GeSiO$_4$ in I4$_1$/amd, tetragonal was studied in DFT (PBEsol), where its lowest ω$_{opt}$(Γ) (< 0 if imaginary) equals -133.5 cm-1, its average electronic part of the relative permittivity equals 4.173, its directionally averaged long-wavelength refractive index equals 2.043 and its birefringence (n$_e$ − n$_o$) equals 0.006.

CdZn$_3$S$_3$Se in R3m, rhombohedral (+3% biaxial strain in the (0001) plane) was studied in DFT (PBEsol) (remark: without LO-TO splitting), where its highest-frequency Γ mode without LO–TO splitting equals 286 cm-1.

Within r2SCAN meta-GGA, Mn$_3$Co$_3$Pt$_2$ in P4mm, tetragonal (+1% biaxial strain in the (001) plane) (remark: not the ground state) is found to have a net magnetic moment μ of 2.3 μ_B/atom.

Within DFT-LDA, NbTaSi4 in F222 is found to have an atomic volume of 14 Å^3/atom.

Within DFT (PBEsol), Ru$_2$PtNiAl$_4$ in P4/mmm, tetragonal is found to have a mass per unit volume of 8.948 g/cm³, an average nearest-neighbour interatomic distance of 2.557 Å, a lattice constant a of 3.009 Å, a unit-cell parameter c of 11.56 Å and a ⟨d⟩ from the Ru site to its 8 NNs of 2.545 Å.

Within PBE+D3(BJ), Na2VF6 in P-3m1 is found to have a spin polarisation near the Fermi level of 100 % and a maximum spin magnetic moment on a single atom of 0.962 μ_B.

Within rev-vdW-DF2, WReTe$_4$ in P$\bar{6}$m2, hexagonal is found to have an atomic volume of 26 Å^3/atom.

Within SCAN, copper in Fm$\bar{3}$m, cubic is found to have an atomic volume of 11 Å^3/atom. When Cu (Fm-3m) is measured, the volume is 11.60 Å³/atom (diffraction).